DFT results

Formula; Symmetry; System; Method; Remark; Result; experiment
Ge6SSe3Te2; P3m1; +1% equibiaxial strain in (0001); HSE06; -; "calculated smallest direct gap 0.896 eV; hole mass (harmonic mean over directions) 0.423 m_e; energy relative to the unstrained cell 1.382 meV/atom; mean in-plane stress, positive in tension 0.976 GPa"; -
GaPd8Co2; C2/m; -; PET-OMat-S (machine-learned potential); -; volume 14.5 Å³ per atom; -
Ag2Ni7; P-62m; at the lattice parameters of Ni7Cu2; BLYP; -; net magnetic moment 0.38 μB per atom; -
Ta2ReS2Se4; P3m1; -; RPA@r2SCAN; -; formation energy -0.70 eV per atom; -
ScYCs2Se4; P-3m1; +1.2% equibiaxial strain in (11-20); BEEF-vdW; -; volume 32.5 Å³ per atom; -
RhLiSi2; P21/m; -; HSEsol; -; volume 13.8 Å³ per atom; -
KCl; -; -; SevenNet-0 (machine-learned potential); -; "longitudinal speed of sound in a polycrystal 3.398 km/s; transverse speed of sound in a polycrystal 1.863 km/s; elastic Debye temperature 194.2 K"; longitudinal speed of sound 3.933 km/s (rock salt, 295 K, Hill average from single-crystal elastic constants, ultrasonic pulse), transverse speed of sound 2.187 km/s (rock salt, 295 K, Hill average from single-crystal elastic constants, ultrasonic pulse), Debye temperature 230 K (approximate)
InPtZrLi; P4/nmm; -; vdW-DF; -; formation energy -0.63 eV per atom; -
MoHf4CN4; I4mm; -; MS0; -; density of states within about 0.2 eV of the Fermi level 0.381 states/eV per atom; -
Ta5Ni; Cmmm; -; PBEsol; -; formation energy -0.01 eV per atom; -
Si4CN3; Cmmm; -; PET-MAD-S 1.6 (machine-learned potential); -; "shear modulus (Hill average) 108.2 GPa; Young's modulus (Hill average) 278.6 GPa; Poisson's ratio (Hill average) 0.288; longitudinal speed of sound in a polycrystal 9.715 km/s; transverse speed of sound in a polycrystal 5.302 km/s; elastic Debye temperature 847.2 K"; -
MoTa7; R-3m; -; HSE06; doubtful: it includes the strain energy of another functional's geometry; formation energy -0.05 eV per atom; -
Cr3Ta2C2N3; P3m1; -; MACE-MPA-0 (machine-learned potential); -; bulk modulus 250 GPa; -
CoCu2Pt2Pd4; Imm2; -; EAM (force field); -; bulk modulus 205 GPa; -
InLaSe3; R3m; -; r2SCAN+D3(BJ); -; "elastic constant C13 17.35 GPa; elastic constant C33 42.18 GPa; elastic constant C44 11.70 GPa; Poisson's ratio (Hill average) 0.295"; -
CuPt7; Fm-3m; -; SG4; -; volume 14.6 Å³ per atom; volume 14.77 Å³/atom (diffraction)